Calculated properties

Q: What does HSE give for Ga10Si2O19 in No. 36?
A: The theoretical least direct gap is 4.19 eV and the theoretical band gap with spin-orbit coupling is 4.15 eV.

Q: What does r²SCAN give for NbMn2Co4Bi4 in No. 123?
A: The density is 9.49 g/cm³, the energy above competing phases is 251 meV/atom, the cohesive energy is 3.59 eV/atom and the states at Fermi level is 0.26 per eV per atom.

Q: What does r²SCAN give for Ag3Sn in No. 38?
A: The volume is 19 Å³ per atom.
When Ag3Sn (Pmmn) is measured, the volume is 18.49 Å³/atom (diffraction).

Q: What does r²SCAN give for BaCd2O3 in No. 71?
A: The formation energy is -1.8 eV per atom.

Q: What does r²SCAN give for Ti18O17N13 in No. 38?
A: The shear modulus is 84 GPa and the Young's modulus is 221 GPa.

Q: What does r²SCAN+rVV10 give for LaGd3 in No. 194?
A: The shear modulus is 22 GPa and the Young's modulus is 54 GPa.

Task: estimate the r²SCAN result for Co2Ni2Pt5 in No. 12.
Answer: density 16.45 g/cm³, energy above competing phases 36 meV/atom, cohesive energy 5.35 eV/atom and states at Fermi level 0.78 per eV per atom

Task: estimate the r²SCAN+rVV10 result for bismuth selenide in No. 11.
Answer: volume 31 Å³ per atom
Experimentally, Bi2Se3 (R-3m) has a volume of 28.38 Å³/atom (diffraction).